Calculated properties

DFT-r2SCAN gives Sc3S2 (R-3m, rhombohedral) a lattice constant a of 3.593 Å and a lattice constant c of 26.29 Å.

DFT-HSE06 predicts that NaMnSi2O6 (C2/c, monoclinic) has a lattice constant a of 9.519 Å, a lattice constant b of 8.613 Å and a lattice constant c of 5.382 Å. Measurements on NaMnSi2O6 (C2/c) find a = 9.513, b = 8.621, c = 5.354 Å (295 K, on the paper's own axes).